## chalcopyrite GaAs₀.₅P₀.₅
HSE06 results
theoretical E_gap: 2.06 eV
measured: GaAs0.5P0.5 (alloy, F-43m): band gap 2.0 eV (300 K)

## TeSeO4 in Ima2
r2SCAN results
theoretical E_gap: 3.41 eV

## CsNbO₂F₂ in P31m
HSE06 results
theoretical E_gap: 4.64 eV

## Tl8B2Se6BrCl in Cm
DD-r2SCANH with spin-orbit coupling results
theoretical E_gap: 2.08 eV

## ordered BiSI₀.₅Br₀.₅ in P2₁/m
HSE06+D3 results
theoretical E_gap: 1.83 eV

## Rb₂KGe₃Cl₉ in P2₁/m
HSE06 results
theoretical E_gap: 4.57 eV

## Rb₄Hg₃Sn₃F₁₈ in C2/m
HSE06 results
theoretical E_gap: 3.41 eV

## CsRbGeF₄ in Pnma
HSE06 results
theoretical E_gap: 4.12 eV

## Rb2AgAuH6 in I4/mmm
HSE06 results
theoretical E_gap: 2.85 eV

## NbPtP in P-6m2
PBE results
theoretical E_gap: 0.00 eV

## Cs2CO3 in P21/c
r2SCAN results
theoretical E_gap: 3.98 eV

## ordered TaPdGa₀.₅Al₀.₅ in P-4m2
HSE06 results
theoretical E_gap: 0.67 eV

## Sc₄OSe₅ in C2/m
HSE06 results
theoretical E_gap: 1.24 eV

## LiCaVO₄ in Cmcm
r2SCAN results
theoretical E_gap: 3.98 eV

## ordered Ba₀.₂₅Sr₀.₂₅Ca₀.₅Te in P6₃/mmc
r2SCAN+rVV10 results
theoretical E_gap: 1.75 eV

## Li₂TbN₂ in I4/mmm
r2SCAN results
remark: 4f levels left out
theoretical E_gap: 0.39 eV

## Sc₂(CN₂)₃ in P6₃/mcm
evGW0 results
theoretical E_gap: 5.25 eV

## Zr₅Pb₃O in P6₃/mcm
r2SCAN results
theoretical E_gap: 0.00 eV

## NaHgSb in P6₃/mmc
r2SCAN+rVV10 results
theoretical E_gap: 0.00 eV

## Cd₂Al₃O₆ in I-43m
HSE06 results
theoretical E_gap: 4.08 eV

## Cs₄HgP₂ in R-3m
DD-r2SCANH with spin-orbit coupling results
theoretical E_gap: 2.02 eV

## CsPbClF₂ in P4mm
HSE06 results
theoretical E_gap: 4.19 eV

## BaHgPF in P4/nmm
HSE06 results
theoretical E_gap: 0.34 eV

## Ca₂SbH in Cmcm
HSE06 results
theoretical E_gap: 1.50 eV